| Formula | Space group | System | Theory | Remark | Result | lab value |
|---|---|---|---|---|---|---|
| Hf3Zr2TiAu6 | Cmm2 | - | MVS | - | electronic density of states near the Fermi level (within about 0.4 eV) 0.456 states/eV per atom | - |
| Ca5Ir3S12 | P-62m | -0.8% uniaxial strain along [1-100] | optB88-vdW | - | electronic density of states near the Fermi level (within about 0.4 eV) 0.671 states/eV per atom | - |
| Mo3S4Se2 | Cm | at 4 GPa | HSE06+D3 | - | theoretical band gap 1.13 eV | - |
| CoIrPt4 | Cmmm | - | LAK | - | theoretical band gap 0.00 eV | - |
| GaAl3As4 | R3m | -1% biaxial strain in the (0001) plane | DFT (PBEsol) | - | strain energy 2.378 meV/atom; direction-averaged in-plane stress σip (positive for tension) -1.641 GPa | - |
| TaOsAgO6 | P312 | -2% biaxial strain in the (0001) plane | DFT (PBEsol) | - | atomic volume 12.2 Å³/atom | - |
| MoRu6 | C2/m | -2.4% biaxial strain in the (001) plane | PBEsol+DMFT | - | largest screened d-shell local moment in the paramagnetic phase 0.128 Bohr magnetons; highest instantaneous on-site magnetic moment of the d electrons 1.763 Bohr magnetons; effective mass enhancement 1.195 | - |
| CaCl2-type stannic oxide | Pnnm | - | DFT (PBEsol) | - | atomic volume 12.2 Å³/atom | SnO2 (P42/mnm): volume 11.92 Å³/atom (diffraction) |
| Zr3Cr2C2N3 | I4mm | - | M06-SX | - | magnetization M 0.60 μB per atom | - |
| LiUO3 | R-3c | - | PBEsol+U | - | magnetization M 0.20 μB per atom | - |
| Ta3Co2Ga3 | P-62m | - | DFT (PBEsol) | - | atomic volume 14.7 Å³/atom | - |
| Pd8CuAg | P4/m | - | MACE-MPA-0 (machine-learned potential) | - | G_Hill 47.52 GPa; VRH Young's modulus 127.9 GPa; stiffness matrix element C11 187.6 GPa; stiffness matrix element C12 104.7 GPa; stiffness matrix element C13 121.5 GPa; stiffness matrix element C33 168.5 GPa | - |
| Rb3AgH4 | Imm2 | - | PET-OMat-S (machine-learned potential) | - | wavenumber of the lowest-lying optical phonon at the Brillouin zone centre (negative if imaginary) -135.2 cm-1 | - |
| Cs2TlAlCl6 | Fm-3m | +0.75% biaxial strain in the (111) plane | AM05 | - | theoretical Eg^dir 4.083 eV | - |
| Cs4BiSbO5 | Cm | - | r2SCAN meta-GGA | - | optical absorption threshold at 10 per micron 3.221 eV; optical reflectance for 589 nm light 10.69 %; n(589 nm) 1.972; optical extinction coefficient at a wavelength of 589 nm 0.000; n(193 nm) 1.836; optical extinction coefficient at a wavelength of 193 nm 0.722 | - |
| CaCuO2 | Cmmm | at 4 GPa | r2SCAN meta-GGA | - | d_max from Ca to its first coordination shell 2.503 Å; (V − V0)/V0 -3.022 % | - |
| NbMo4 | C2/m | - | MACE-MPA-0 (machine-learned potential) | - | wavenumber of the lowest-lying optical phonon at the Brillouin zone centre (negative if imaginary) 155.8 cm-1 | - |
| ZnGeF6 (zinc fluorogermanate) | P-31c | - | HSE06 hybrid DFT | doubtful | hole effective mass (harmonic mean over directions) 4.141 m0 | - |
| La3Au2Si4 | C2/m | - | SevenNet-0 (machine-learned potential) | - | wavenumber of the lowest-lying optical phonon at the Brillouin zone centre (negative if imaginary) 54.47 cm-1 | - |
| Mg2Cd3ZnS6 | P2/m | - | r2SCAN meta-GGA | - | formation enthalpy -0.99 eV per atom | - |
| C10H4N2S2 | P21/c | +1% biaxial strain in the (010) plane | r²SCAN+rVV10 | - | hole effective mass (harmonic mean over directions) 2.572 m0 | - |
| HfFeIr2Co2Ga2 | P-4m2 | - | DFT-LDA | - | formation enthalpy -0.43 eV per atom | - |
| Cd3SSe2 | P3m1 | - | DFT (PBEsol) | - | hole effective mass (harmonic mean over directions) 0.212 m0 | - |
| Mg2CdZnO4 | P3m1 | +1.2% biaxial strain in the (0001) plane | DFT (PBEsol) | - | wavenumber of the lowest-lying optical phonon at the Brillouin zone centre (negative if imaginary) 52.21 cm-1 | - |
| Ca2PtZn2 | Immm | - | DFT (PBEsol) | - | electronic density of states near the Fermi level (within about 0.2 eV) 0.588 states/eV per atom | - |
| A15 V3Pd | Pm-3n | - | r²SCAN+D3(BJ)+SOC | - | theoretical band gap 0.00 eV | band gap 0 eV (A15, a metal, no gap) |
| Nb2MoO8 | Cmm2 | -3.6% uniaxial strain along [010] | HSE06 hybrid DFT | doubtful: two programs disagree under PBEsol | average nearest-neighbour interatomic distance 1.817 Å; shortest center-to-vertex distance in the Nb coordination polyhedron 1.762 Å; d_max from Nb to its first coordination shell 2.236 Å | - |
| wolframite-type scandium orthoniobate | P2/c | - | r2SCAN meta-GGA | - | formation enthalpy -3.41 eV per atom | - |
| Ag8Si | I4/mmm | - | MACE-MPA-0 (machine-learned potential) | - | formation enthalpy 0.07 eV per atom | - |
| Bi2AsS2 | C2/m | - | MACE-MPA-0 (machine-learned potential) | - | atomic volume 26.9 Å³/atom | - |
| Mn2Ru5RhGa4 | Cm | - | r2SCAN meta-GGA | not the ground state | magnetization M 0.48 μB per atom | - |
| AuCuZn2 | Pmmn | -2.4% biaxial strain in the (001) plane, other dimensions held | r2SCAN meta-GGA | - | wavenumber of the lowest-lying optical phonon at the Brillouin zone centre (negative if imaginary) 70.46 cm-1 | - |